Calculations on C2H16B9N (No. 4) with r2SCAN+D3(BJ) (remark: doubtful: the cell isn't fully relaxed) yield a calculated band gap of 3.84 eV.
Calculations on In2AlSb3 (No. 44) (uniaxial [100] strain of -2%) with r2SCAN meta-GGA yield a calculated band gap of 0.00 eV.
Calculations on GaAgMg2Te3Se (No. 8) with evGW@r2SCAN yield a calculated band gap of 2.78 eV.
With CAM-B3LYP, we obtain for CuGaO2 (Pna21) (-2.4% uniaxial strain along [001], other dimensions held) a calculated band gap of 4.46 eV. Experimentally, unstrained CuGaO2 (Pna21) has a band gap of 1.47 eV (powder, diffuse reflectance absorption edge).